Calculated properties

According to DFT-PBEsol, α-Li3N (biaxially strained by -2.4% in the (0001) plane) has a static dielectric constant ε0 of 10.5. When unstrained Li3N (P6/mmm) is measured, the static permittivity is 6 (along c, infrared reflectivity). According to RPA@r2SCAN, VMo2 (P-3m1) has an E_form of -0.14 eV per atom. At the hybrid DFT (HSE06) level, PtAgRu6 (P2/m) shows a DOS within ~0.2 eV of EF of 0.676 states/eV per atom, a modulus of rigidity (Hill average) of 155.5 GPa, a modulus of elasticity (Hill average) of 394.1 GPa, a VRH Poisson's ratio of 0.267, an aggregate compressional wave velocity VP of 6.013 km s⁻¹ and an aggregate shear-wave velocity VS of 3.391 km s⁻¹. At the hybrid DFT (HSE06) level, C10H24N2NiO6 (C2) (P = 4 GPa) shows a largest atomic spin magnetic moment of 1.730 μB. According to CAM-B3LYP, CaAl2Te4 (I422) (biaxially strained by +1% in the (110) plane) has a calculated minimum direct band gap of 4.855 eV. At the HISS level, Hf2ZrO (Cc) (-0.5% biaxial strain in the (001) plane) shows a DOS within ~0.2 eV of EF of 0.200 states/eV per atom, a strain energy of 0.911 meV per atom and an average in-plane normal stress (+ tensile, − compressive) of -1.710 GPa. According to r2SCAN-L, Rh3Zn2Sb (P-3m1) has an E_form of -0.42 eV per atom. According to DFT-PBEsol, InAlSe2 (I-42d) has a C44 of 10.67 GPa. According to DFT-PBEsol, Ba5SrTi4O14 (Amm2) (P = 1.5 GPa) (remark: doubtful) has a hole effective mass mh* harmonically averaged over directions of 1.293 mₑ. At the MACE-MPA-0 (machine-learned potential) level, NbVNi6 (P-6m2) shows an E_form of -0.24 eV per atom. According to hybrid DFT (HSE06), Rb2In2PbSn (P4mm) has a calculated electronic band gap of 0.00 eV. According to DFT-PBEsol, Na2CdGeS4 (I-42m) (remark: without LO-TO splitting) has an ω_max(Γ) of 389 cm^-1. At the DFT-PBEsol level, MnAs (Pnma) (with the lattice vectors of MnP) shows a total magnetic moment per atom of 0.62 μB per atom. When unstrained MnAs (hexagonal NiAs-type, P63/mmc) is measured, the saturation moment per atom is 1.7 μB (single crystal, 0 K, magnetization). At the DFT-PBEsol level, MnFe3P4 (Pmm2) shows a ρ of 6.562 g/cm3, a mean NN distance of 2.291 Å, an a-axis lattice constant of 2.738 Å, a unit-cell edge length b of 3.840 Å, a cell length c of 8.338 Å and a mean P-site bond distance (CN = 2) of 2.294 Å. At the DFT-PBEsol level, Ca2MgSi2Se7 (P-42_1m) shows an electron effective mass of 0.32 mₑ. According to vdW-DF2, Fe2CoPt (I4/mmm) has a DOS within ~0.2 eV of EF of 1.131 states/eV per atom, an avg. Fermi velocity vF of 2.904 10⁵ m/s, a spin polarisation in the vicinity of the Fermi level of -66.62 % and a largest atomic spin magnetic moment of 2.736 μB.